First-principles data

1. rock-salt NaCl [Fm-3m]: SCAN zone-center TO phonon frequency 179 cm^-1; vs observed: zone-centre TO phonon 166.5 cm⁻¹ (NaCl type, infrared absorption)
2. half-Heusler MnNiSb [F-43m]: LAK lattice parameter a 6.002 angstrom; vs observed: a = 5.92 Å (C1_b half-Heusler)
3. TiS3 [P21/m]: r²SCANh (remark: without LO-TO splitting) top zone-centre optical mode 588 cm^-1; vs observed: highest zone-centre phonon 556 cm⁻¹ (monoclinic, 300 K, Raman spectroscopy)
4. perovskite YTiO3 [Pnma]: PBE0 (remark: without LO-TO splitting) top zone-centre optical mode 679 cm^-1; vs observed: highest zone-centre phonon 650 cm⁻¹ (single crystal, 80 K, polarized Raman scattering)
5. erlichmanite (OsS2): HSE06+D3 calculated energy band gap 1.1 eV; vs observed: optical gap 2.0 eV (pyrite, polycrystal)
6. inverse spinel Fe2MgO4 [Imma, #74]: HSE06 (remark: of the electrons alone, at long wavelengths) refractive index 2.16, birefringence Δn 0.0646; vs observed: Fe2MgO4 (spinel, Fd-3m): refractive index 2.35 (at 589 nm)
7. BaFeSi4O10 [P4/ncc]: r²SCANh (remark: in its own antiferromagnetic order) magnetic moment per atom 0.0 Bohr magnetons per atom
8. ilmenite BiNaO3: SCAN formation energy from the elements -1.2 eV/atom